Computed values

CuHgSeCl in Pbam | r²SCAN+D4 | minimum VB1–VB2 splitting over states near the VBM 0.00 eV | hole effective mass in the lightest direction 0.34 m₀ | maximum eigenvalue of the hole effective-mass tensor 8.58 m₀ | splitting between the top two valence bands at the VBM 0.25 eV
Cu3CdSeI3 in P-3m1 | r²SCAN+D4 | minimum VB1–VB2 splitting over states near the VBM 0.00 eV | hole effective mass in the lightest direction 2.43 m₀ | splitting between the top two valence bands at the VBM 0.00 eV | average in-plane electron effective mass 0.25 m₀
chalcostibite-type copper antimony diselenide | r²SCAN+D4 | minimum VB1–VB2 splitting over states near the VBM 0.00 eV | hole effective mass in the lightest direction 1.48 m₀ | maximum eigenvalue of the hole effective-mass tensor 2.38 m₀ | splitting between the top two valence bands at the VBM 0.00 eV | average in-plane electron effective mass 0.41 m₀
LaFeO4 in I41/amd | r²SCAN+U | minimum VB1–VB2 splitting over states near the VBM 0.59 eV | hole effective mass in the lightest direction 0.63 m₀ | maximum eigenvalue of the hole effective-mass tensor 2.94 m₀ | splitting between the top two valence bands at the VBM 0.69 eV
LiAuS in Fddd | r²SCAN+D4 | minimum VB1–VB2 splitting over states near the VBM 0.09 eV | hole effective mass in the lightest direction 0.31 m₀ | maximum eigenvalue of the hole effective-mass tensor 4.64 m₀ | splitting between the top two valence bands at the VBM 0.15 eV | electron DOS effective mass m*_DOS (limited) 0.23 m₀
zinc-blende silver monoiodide | r²SCAN+D4 | minimum VB1–VB2 splitting over states near the VBM 0.00 eV | hole effective mass in the lightest direction 0.83 m₀ | maximum eigenvalue of the hole effective-mass tensor 0.83 m₀ | splitting between the top two valence bands at the VBM 0.00 eV
HgICl in Pmmn | r²SCAN+D4 | minimum VB1–VB2 splitting over states near the VBM 0.32 eV | hole effective mass in the lightest direction 0.47 m₀ | maximum eigenvalue of the hole effective-mass tensor 8.55 m₀ | splitting between the top two valence bands at the VBM 0.45 eV | average in-plane electron effective mass 0.23 m₀
ZnGaSe2 in P3m1 | r²SCAN+D4 | minimum VB1–VB2 splitting over states near the VBM 0.38 eV | hole effective mass in the lightest direction 0.21 m₀ | maximum eigenvalue of the hole effective-mass tensor 2.08 m₀ | splitting between the top two valence bands at the VBM 0.48 eV | abs(Ec↑ − Ec↓) 0.00 eV | abs(Ev↑ − Ev↓) 0.00 eV
LiAuC2 in P-6m2 | r²SCAN+D4 | minimum VB1–VB2 splitting over states near the VBM 0.00 eV | hole effective mass in the lightest direction 0.51 m₀ | maximum eigenvalue of the hole effective-mass tensor 2.42 m₀ | splitting between the top two valence bands at the VBM 0.00 eV | electron DOS effective mass m*_DOS (limited) 0.57 m₀
BiCdO2Cl in P21/m | r²SCAN+D4 | minimum VB1–VB2 splitting over states near the VBM 0.23 eV | hole effective mass in the lightest direction 1.81 m₀ | maximum eigenvalue of the hole effective-mass tensor 6.22 m₀ | splitting between the top two valence bands at the VBM 0.54 eV
HfPI in Pmmn | r²SCAN+D4 | minimum VB1–VB2 splitting over states near the VBM 0.16 eV | hole effective mass in the lightest direction 0.11 m₀ | maximum eigenvalue of the hole effective-mass tensor 0.87 m₀ | splitting between the top two valence bands at the VBM 0.21 eV | average in-plane electron effective mass 1.00 m₀
rhombohedral moly disulfide | r²SCAN+D4 | minimum VB1–VB2 splitting over states near the VBM 2.19 eV | hole effective mass in the lightest direction 0.72 m₀ | maximum eigenvalue of the hole effective-mass tensor 0.87 m₀ | splitting between the top two valence bands at the VBM 2.37 eV | average in-plane electron effective mass 0.50 m₀ [experiment: MoS2 (2H, P63/mmc): hole mass 0.8 m_e (in the basal plane, 20 K, ARPES)]